Task: estimate the r2SCAN+rVV10 result for Ag5BrF4 (space group R-3m).
Answer: E_f -1.02 eV per atom

Q: What does r²SCAN give for LiTi3O3 (space group Pm-3m) (spin-restricted)?
A: The E_f is -2.50 eV per atom.

Task: estimate the r²SCAN result for orthorhombic perovskite NaTaO3 (space group Pnma).
Answer: E_f -2.90 eV per atom
Experimentally, it has a formation enthalpy of -1378 kJ/mol (orthorhombic perovskite, powder, 298 K, oxide melt solution calorimetry with thermochemical cycle).

Q: What does r²SCAN give for LaIrGa2 (space group Cmcm)?
A: The E_f is -0.79 eV per atom.